Calculated properties

cubic antimony (Sb) (Pm-3m) by PBE => mean atomic volume 30.2 Å³ per atom [lab value: volume 31.55 Å³/atom (diffraction)]
rhombohedral In4P2NSb (R3m) by WC => mean atomic volume 25.3 Å³ per atom
Te (Pm-3m) by rSCAN => mean atomic volume 32.4 Å³ per atom [lab value: Te (P3121): volume 33.99 Å³/atom (diffraction)]
beta′-AgZn (Pm-3m) by WC => mean atomic volume 15.2 Å³ per atom [lab value: volume 15.72 Å³/atom (diffraction)]
Nb2MoO6 (P42/mnm), -2.25% uniaxial strain along [001] by PBEsol => mean atomic volume 11.3 Å³ per atom
KLiNb2O6 (R32) by SevenNet-l3i5 (machine-learned potential) => mean atomic volume 12.6 Å³ per atom
InGa3Se2S2 (P3m1), -0.75% biaxial strain in the (0001) plane by PBE+D3(BJ) => mean atomic volume 24.0 Å³ per atom
Na2PdF6 (Fm-3m) by PBEsol => mean atomic volume 13.4 Å³ per atom